First-principles data

[GGA-PBEsol] Fe7Ga (I4/mmm), neutral vacant iron site (site 3 of 3), 32-atom cell: electronic DOS in a window of about ±0.4 eV centered on the Fermi energy = 0.979 states/eV per atom, DOS spin polarization near EF = 2.31 %, net spin magnetic moment per cell = 58.37 μ_B, maximum local spin moment = 2.354 μ_B
[GGA-PBEsol] InGa3N3As (Cm), carbon on the nitrogen site (next to 3 Ga and 1 In), 1 in 12: electronic DOS in a window of about ±0.4 eV centered on the Fermi energy = 0.096 states/eV per atom
[rVV10] Sb2AsS2 (C2/m), niobium on the antimony site (3-fold site), 1 in 12: electronic DOS in a window of about ±0.4 eV centered on the Fermi energy = 0.228 states/eV per atom
[HSE] TaNbCu2Al2 (Amm2), neutral Cu-on-Al antisite (next to 2 Al, 4 Cu, 3 Nb and 3 Ta), 36-atom cell: electronic DOS in a window of about ±0.4 eV centered on the Fermi energy = 0.500 states/eV per atom
[vdW-DF-cx] tetragonal perovskite monostrontium ruthenate (I4/mcm): electronic DOS in a window of about ±0.4 eV centered on the Fermi energy = 0.578 states/eV per atom, DOS spin polarization near EF = -14.64 %, maximum local spin moment = 1.106 μ_B; vs experiment: SrRuO3 (Pnma): ordered moment = 1.4 μB (for Ru, neutron powder diffraction)
[HSE12s] InGaNAs (Pmm2), neutral Ga vacancy, 32-atom cell: electronic DOS in a window of about ±0.4 eV centered on the Fermi energy = 0.137 states/eV per atom
[r²SCAN] ordered Sn0.6Si0.2Ge0.2 (Imma): electronic DOS in a window of about ±0.4 eV centered on the Fermi energy = 0.088 states/eV per atom, Hill-averaged shear modulus GH = 32.94 GPa, VRH Young's modulus = 82.08 GPa, energy relative to the composition-weighted average of Sn3Si2 and Sn3Ge2 in their Imma forms = 3.822 meV per atom, VRH Poisson's ratio = 0.246, empirical-model Hv = 4.974 GPa
[r²SCAN] Mg6PtGa2 (P31m), tin on the magnesium site (13-fold site), 1 in 36: electronic DOS in a window of about ±0.4 eV centered on the Fermi energy = 0.342 states/eV per atom
[GGA-PBEsol] La3PtSi3 (P-1), neutral interstitial krypton, 28-atom cell: electronic DOS in a window of about ±0.4 eV centered on the Fermi energy = 0.629 states/eV per atom
[r2SCAN+D3(BJ)-ATM] MgHfPt14 (P4/mmm), neutral vacant platinum site (site 1 of 5), 32-atom cell: electronic DOS in a window of about ±0.4 eV centered on the Fermi energy = 1.000 states/eV per atom
[GGA-PBEsol] Sc3Cu2Zn3 (P-62m), neutral vacant zinc site, 24-atom cell: electronic DOS in a window of about ±0.4 eV centered on the Fermi energy = 0.795 states/eV per atom
[HSE] PdAu14In (Amm2), neutral Au vacancy (site 4 of 7), 32-atom cell: electronic DOS in a window of about ±0.4 eV centered on the Fermi energy = 0.229 states/eV per atom